Computed values

Formula & Symmetry & Case & Functional & Remark & Result & expt. \\
\hline
WCrO6 & P4/mmm & -1% biaxial strain in the (001) plane & PBEsol+U & doubtful & largest atomic spin magnetic moment 0.458 μ_B & - \\
Ti2ZrMoSi4 & Pm & - & GGA-PBEsol & doubtful: it includes the strain energy of another functional's geometry & E_f -0.72 eV/atom & - \\
Al4NPAs2 & #8 & - & RPBE & - & calculated band gap 0.17 eV & - \\
MnTe & #63 & uniaxial [010] strain of -2.4% & GGA-PBEsol & - & density of states N(E) averaged over approximately E_F ± 0.4 eV 0.723 states/eV per atom; largest atomic spin magnetic moment 3.434 μ_B; strain energy E_s 2.655 meV/atom; applied uniaxial stress (σ > 0 for tension) -1.518 GPa & unstrained MnTe (NiAs type, P63/mmc): ordered moment = 5 μB (for Mn) \\
SiGe & #44 & uniaxial [100] strain of +1.6%, laterally clamped & GFN1-xTB (tight binding) & doubtful: the gap is so narrow that the bands may be inverted & hole effective mass (harmonic mean over directions) 0.183 m_0 & - \\
In2ZnS4 & - & nanosheet, in-plane ε_xx = ε_yy = +1.2% & GGA-PBE & doubtful & work function Φ 4.48 eV & - \\
InScN2 & #166 & uniaxial [0001] strain of +3% & PET-MAD-S 1.6 (machine-learned potential) & - & strain energy E_s 11.86 meV/atom; applied uniaxial stress (σ > 0 for tension) 10.56 GPa & - \\
Cs2HfCl6 & Fm-3m & - & MACE-MPA-0 (machine-learned potential) & - & longitudinal wave speed c_L in a polycrystal 1.807 km s⁻¹; polycrystalline transverse sound velocity 1.034 km s⁻¹; Θ_D (elastic) 104.7 K & - \\
ZnCdSSe & #25 & (001) in-plane biaxial strain of +0.8% & GLLB-SC & - & hole effective mass (harmonic mean over directions) 0.324 m_0 & - \\
Ga6GdNa & #123 & - & MACE-MPA-0 (machine-learned potential) & without LO-TO splitting & highest optical phonon frequency at Γ 229 cm-1 & - \\
CuAu-ordered GaInSb2 & #115 & uniaxial [100] strain of +2.4% & GGA-PBEsol & - & volume 31.9 Å³/atom & - \\
Ru2TaLi & #225 & - & PBE+SOC & - & density of states N(E) averaged over approximately E_F ± 0.2 eV 0.851 states/eV per atom; mean carrier speed at the Fermi energy 3.803 10⁵ m/s & - \\
WNbCo6 & P4/mmm & - & r²SCAN & - & cell parameter a 3.581 Å; cell length c 7.159 Å; density ρ 11.40 g/cm3; average nearest-neighbor distance 2.510 Å; minimum first-shell coordination distance d_min of Co 2.502 Å; longest Co bond length in the first coordination shell 2.562 Å & - \\
Hf2ZrBa3O9 & #123 & uniaxial [001] strain of -3% & PET-MAD-S 1.6+D3(BJ) (machine-learned potential) & - & volume 14.3 Å³/atom & - \\
TiAlO3 & R3c & - & revPBE & - & net magnetization 0.20 μ_B/atom & - \\
α-cristobalite SiO2 & P41212 & +1% uniaxial strain along [001] & SevenNet-l3i5 (machine-learned potential) & without LO-TO splitting & highest optical phonon frequency at Γ 1178 cm-1 & unstrained SiO2 (P41212): highest zone-centre phonon = 1196 cm⁻¹ (powder, infrared spectroscopy) \\